Simulation summary

When SnSi₂ [Imma] ((001) biaxial strain, ε = -0.75%) is calculated with MACE-MPA-0 (machine-learned potential), the volume is 25 Å³ per atom.

We ran PET-OMat-S (machine-learned potential) on BeO [P42/mnm] (+2% biaxial strain in the (110) plane) and found that its volume is 8 Å³ per atom. Measurements on unstrained BeO (P42/mnm) find a volume of 6.97 Å³/atom (diffraction).